{"formula": "K2Ca2BiAs", "sg": "P4mm", "case": "(001)-plane biaxial strain: +0.75%", "xc": "PBEsol", "E_strained − E_unstrained [meV/atom]": 0.393, "⟨σ∥⟩ (tension positive) [GPa]": 0.233}
{"formula": "GaAlNP", "sg": "R3m", "xc": "PBEsol", "heat of formation [eV atom⁻¹]": -0.45}
{"formula": "WPt3Cu2", "sg": "P4/mmm", "xc": "PBEsol", "elastic constant C33 [GPa]": 291.8, "elastic constant C44 [GPa]": 132.9, "direction-averaged Drude plasma frequency [eV]": 5.483, "bare in-plane plasma frequency ωp,ab [eV]": 5.884, "c-axis Drude plasma frequency [eV]": 4.577, "mean ρ0 × λ over crystal directions [10⁻¹⁶ Ω m²]": 9.165}
{"formula": "CaTaN2", "sg": "R-3m", "xc": "optB88-vdW", "mean density of states in a window of roughly ±0.2 eV centred on EF [states/eV per atom]": 0.344, "Fermi velocity averaged over the Fermi surface [10⁵ m/s]": 5.605}
{"formula": "Ba3BPO3", "sg": "P63/mmc", "xc": "r2SCAN", "crystallographic density Dx [g/cm3]": 4.646, "average nearest-neighbor distance ⟨dNN⟩ [Å]": 2.148, "length of lattice vector a [Å]": 5.515, "c [Å]": 13.62, "average distance between Ba and its 3 nearest neighbours [Å]": 2.743, "experiment": "a = 5.502, c = 13.506 Å (diffraction)"}
{"formula": "TaPtGa", "sg": "F-43m", "case": "+2% uniaxial strain along [110]", "xc": "r2SCAN", "crystallographic density Dx [g/cm3]": 13.46, "average nearest-neighbor distance ⟨dNN⟩ [Å]": 2.603, "minimum first-shell coordination distance d_min of Pt [Å]": 2.603, "longest Pt bond length in the first coordination shell [Å]": 2.625, "average strain perpendicular to the loading direction [%]": -0.591}
{"formula": "CdSe", "sg": "I4/m", "xc": "PBEsol", "cell volume per atom [Å^3/atom]": 33.5, "experiment": "CdSe (P63mc): volume = 28.05 Å³/atom (diffraction)"}
{"formula": "KRb3Sr4Bi4", "sg": "I4mm", "case": "(001)-plane biaxial strain: +2.4%", "xc": "PBEsol", "lowest zone-center optical phonon frequency (negative if imaginary) [cm-1]": 18.75}